{"formula": "Ge₃SSeTe", "sg": "#156", "xc": "MACE-MPA-0 (machine-learned potential)", "formation enthalpy [eV per atom]": -0.16}
{"formula": "Y₃NbO₇", "sg": "#63", "xc": "MACE-MPA-0+D3(BJ) (machine-learned potential)", "formation enthalpy [eV per atom]": -3.49}
{"formula": "ordered In₀.₇₅Ga₀.₂₅As₀.₅P₀.₅", "sg": "#160", "xc": "PET-OMAD-S (machine-learned potential)", "formation enthalpy [eV per atom]": -0.21}
{"formula": "Mg3Zn5O8", "sg": "P3m1", "case": "P3m1 order with 25% unlike pairs", "xc": "GGA-PBE", "remark": "doubtful: it includes the strain energy of another functional's geometry", "formation enthalpy [eV per atom]": -1.84}
{"formula": "ordered SnTe₁.₅S₀.₅", "sg": "#8", "xc": "r2SCAN+D3(BJ)", "formation enthalpy [eV per atom]": -0.21}
{"formula": "BaSrIn4Bi4", "sg": "P-3m1", "xc": "GGA-PBE", "formation enthalpy [eV per atom]": -0.37}
{"formula": "ordered MnSe₀.₅Te₀.₅", "sg": "#99", "xc": "rev-vdW-DF2", "formation enthalpy [eV per atom]": -0.17}
{"formula": "anatase (TiO₂)", "case": "input structure in space group C2/c", "xc": "GGA-PBEsol", "formation enthalpy [eV per atom]": -3.16, "experiment": "formation enthalpy -938.7 kJ/mol (298 K, NIST-JANAF thermochemical tables)"}
{"formula": "Dy₂Cr₂O₇", "sg": "#88", "xc": "PBE+U", "formation enthalpy [eV per atom]": -2.97}
{"formula": "ordered PtGe₀.₅Si₀.₅", "sg": "#26", "xc": "GGA-PBE", "remark": "doubtful: it includes the strain energy of another functional's geometry", "formation enthalpy [eV per atom]": -0.51}
{"formula": "WMoIrPt", "sg": "#25", "xc": "revPBE", "remark": "doubtful: it includes the strain energy of another functional's geometry", "formation enthalpy [eV per atom]": -0.30}
{"formula": "ordered SnS₀.₂₅Se₀.₂₅Te₀.₅", "sg": "#10", "xc": "optB88-vdW", "formation enthalpy [eV per atom]": -0.39}
{"formula": "NdVO₃", "sg": "#221", "xc": "r2SCAN+rVV10", "remark": "doubtful: it includes the strain energy of another functional's geometry", "formation enthalpy [eV per atom]": -3.26}
{"formula": "CuS", "sg": "#59", "xc": "DFT-LDA", "formation enthalpy [eV per atom]": -0.11, "experiment": "CuS (hexagonal, P63/mmc): formation enthalpy -53 kJ/mol"}
{"formula": "LiC", "sg": "#216", "xc": "PET-OMat-S (machine-learned potential)", "formation enthalpy [eV per atom]": 2.33, "experiment": "Li2C2 (Immm): formation enthalpy -59 kJ/mol"}
{"formula": "Sn₂BiNbO₆", "sg": "#123", "xc": "vdW-DF-C09", "remark": "doubtful: it includes the strain energy of another functional's geometry", "formation enthalpy [eV per atom]": -1.54}